First-principles data

1. orthorhombic TaRu₃O₈ (tantalum ruthenium oxide) (No. 65): GFN1-xTB (tight binding) (remark: doubtful: it relaxed to a cell whose proportions differ from the given one's by over 8%) volume 10.8 Å^3/atom
2. tetragonal Re₂Si (rhenium silicide) (No. 139): PET-OMAD-S (machine-learned potential) incompressibility 301 GPa
3. orthorhombic YScAlN₃ (yttrium scandium aluminum nitride) (No. 38): PET-OMat-S (machine-learned potential) formation energy -1.41 eV per atom
4. tetragonal HZO (No. 115), +3.38% shear deformation between [110] and [001]: PW91 electron effective mass m* 0.90 mₑ
5. rhombohedral CdZn₄Se₅ (cadmium zinc selenide) (No. 160), -1.5% (0001) biaxial strain: Stillinger-Weber (force field) volume 23.3 Å^3/atom
6. L12 Pt3In (Pm-3m): SevenNet-l3i5 (machine-learned potential) speed of sound (longitudinal, polycrystalline) 3.875 km s⁻¹, polycrystalline transverse sound velocity 1.696 km s⁻¹, elastic Debye temperature θD 223.3 K; vs expt.: Debye temperature = 272 K (Cu3Au type, calorimetric, extrapolated to 0 K)
7. B2 ZnZr: DFT (LDA) volume 17.2 Å^3/atom; vs expt.: volume = 18.56 Å³/atom (diffraction)
8. tetragonal CuSr₂O₂Br₂ (No. 139): PBE+D3(BJ) unit-cell parameter a 3.999 Å, cell parameter along the c axis 17.05 Å, density 5.245 g/cc, average distance from each atom to its closest neighbor 2.480 Å, minimum distance from Sr to its nearest neighbors 2.613 Å, largest Sr–ligand distance in the first coordination shell 2.613 Å; vs expt.: a = 3.991, c = 17.136 Å (diffraction)